Computed values

Task: estimate the DFT-PBE result for B19 TiPd (Pmma).
Answer: formation energy -0.55 eV atom⁻¹

When Sb2Te2Se (R-3m) is measured, the volume is 30.32 Å³/atom (302 K, diffraction).
Q: What does optB88-vdW give for tetradymite-type Sb2Te2Se?
A: The V/N is 31.7 Å³ per atom.

Experimentally, SbSBr (Pnma) has a band gap of 2.2 eV.
Q: What does r2SCAN0 give for SbSBr (Pnma)?
A: The calculated direct band gap is 3.44 eV.

Q: What does optB88-vdW give for CoPS3 (cobalt thiophosphate) (#12)?
A: The formation energy is -0.28 eV atom⁻¹.

In the lab, TiRh (P4/mmm) shows a = 4.173 Å (CuAu type).
Q: What does r2SCAN+D4 give for tetragonal TiRh?
A: The a is 2.938 Å and the c-axis lattice parameter is 3.385 Å.

Measurements on ErVO4 (I41/amd) find a volume of 13.17 Å³/atom (diffraction).
Task: estimate the LAK result for ErVO4 (erbium vanadate) (#141).
Answer: V/N 13.2 Å³ per atom

Experiment gives CuInS2 (I-42d) a = 5.528, c = 11.08 Å (chalcopyrite, 298 K).
Task: estimate the HSE06+D3 result for roquesite (copper indium disulfide).
Answer: a 5.467 Å and c-axis lattice parameter 11.046 Å

Experimentally, RhSb3 (Im-3) has a formation enthalpy of -140 kJ/mol (give or take 0.022, by direct synthesis calorimetry).
Task: estimate the DFT (r2SCAN) result for RhSb3 (rhodium triantimonide) (#204).
Answer: formation energy -0.44 eV atom⁻¹

Task: estimate the DFT-PBE result for Li2MoO3(TeO3) (#14).
Answer: calculated energy band gap 2.99 eV

As measured, Eu3S4 (I-43d) has an optical gap of 1.7 eV (Th3P4 type, optical absorption edge).
Task: estimate the HISS result for Eu3S4 (trieuropium tetrasulfide) (#220) (r²SCAN-relaxed geometry).
Answer: calculated energy band gap 0.00 eV

In the lab, SrFe2As2 (I4/mmm) shows an ordered moment of 0.94 μB (for Fe).
Q: What does HSEsol give for SrFe2As2 (strontium iron arsenide) (#139)?
A: The Fe spin moment is 3.17 μB.

Experimentally, TbFeO3 (Pnma) has an electronic permittivity of 4.81 (orthorhombic perovskite, single crystal, along c, 300 K, infrared reflectivity fit).
Q: What does hybrid DFT (HSE06) give for orthorhombic perovskite terbium orthoferrite (at the r2SCAN+rVV10 geometry) (remark: on the structure from r²SCAN+rVV10)?
A: The high-frequency relative permittivity is 5.01.

When Ba3Dy2P4S16 (Pbcn) is measured, a = 19.112, b = 10.265, c = 12.602 Å (293 K, diffraction, on the paper's own axes).
Task: estimate the DFT (r2SCAN) result for Ba3Dy2P4S16 (Pbcn).
Answer: a 19.276 Å, lattice parameter b 10.348 Å and c-axis lattice parameter 12.700 Å

When V3Ge (Pm-3n) is measured, the volume is 13.48 Å³/atom (diffraction).
Task: estimate the hybrid DFT (HSE06) result for A15 V3Ge (Pm-3n).
Answer: V/N 13.4 Å³ per atom

Task: estimate the r2SCANh result for LiCa3OsO6 (#167).
Answer: θD 507 K

Q: What does vdW-DF3-opt2 give for Cs5P5Se12 (#81)?
A: The formation energy is -0.62 eV atom⁻¹.

Task: estimate the r2SCAN0 result for CuP2 (copper diphosphide) (#14).
Answer: calculated direct band gap 2.36 eV

Task: estimate the PBE+D3 result for NaYbP2S6 (#2).
Answer: formation energy -0.86 eV atom⁻¹

Q: What does rev-vdW-DF2 give for delta-molybdenum mononitride (#186)?
A: The total magnetic moment per atom is 0.00 μB/atom.

In the lab, CeB4 (P4/mbm) shows a = 7.205, c = 4.09 Å (UB4 type, X-ray diffraction).
Task: estimate the HSE06+D3 result for CeB4 (cerium tetraboride) (#127).
Answer: a 7.151 Å and c-axis lattice parameter 4.076 Å

Task: estimate the r2SCAN+rVV10 result for Sc5Ge3 (#193).
Answer: cohesive energy per atom 5.10 eV atom⁻¹

Q: What does DFT (r2SCAN) give for BaLa2In2S7 (#55)?
A: The formation energy is -1.83 eV atom⁻¹.

When BP (F-43m) is measured, the electronic permittivity is 8.6 (zincblende).
Task: estimate the DFT (r2SCAN) result for zincblende boron monophosphide (#216).
Answer: high-frequency relative permittivity 8.73

In the lab, AgInTe2 (I-42d) shows a = 6.42, c = 12.59 Å (chalcopyrite, 298 K).
Task: estimate the DFT (r2SCAN) result for chalcopyrite silver indium ditelluride.
Answer: a 6.524 Å and c-axis lattice parameter 12.823 Å

In the lab, CrS (P63/mmc) shows a volume of 14.81 Å³/atom (diffraction).
Task: estimate the optB88-vdW result for monoclinic chromium monosulfide.
Answer: V/N 15.4 Å³ per atom

Experimentally, As (R-3m) has a bulk modulus of 41.2 GPa (single crystal, single-crystal X-ray diffraction in helium at room temperature).
Task: estimate the HSE06+D3 result for gray arsenic.
Answer: incompressibility 64 GPa

As measured, VN (Fm-3m) has a C44 of 133 GPa (film, line-focus acoustic microscopy).
Q: What does rVV10 give for rock-salt VN (Fm-3m)?
A: The c33 is 521 GPa, the c44 is 118 GPa and the c66 is 118 GPa.

In experiments on Cd3As2 (I41/acd), the volume is 25.36 Å³/atom (100 K, diffraction).
Q: What does DFT-PBEsol give for α-tricadmium diarsenide (#142)?
A: The V/N is 25.2 Å³ per atom.

When Zr5Pb3 (P63/mcm) is measured, a = 8.529, c = 5.852 Å (diffraction).
Task: estimate the BLYP result for Zr5Pb3 (#193).
Answer: a 8.789 Å and c-axis lattice parameter 5.969 Å

When Ba3MgTa2O9 (P-3m1) is measured, the static permittivity is 25 (polycrystal, microwave permittivity).
Q: What does HSE06+D3 give for Ba3MgTa2O9 (P-3m1)?
A: The εs is 24.9.

Q: What does rVV10 give for ε-cobalt monosilicide?
A: The Co spin moment is 0.00 μB.

In experiments on MgS (Fm-3m), the volume is 17.61 Å³/atom (diffraction).
Q: What does AM05 give for B1 magnesium sulphide?
A: The V/N is 17.5 Å³ per atom.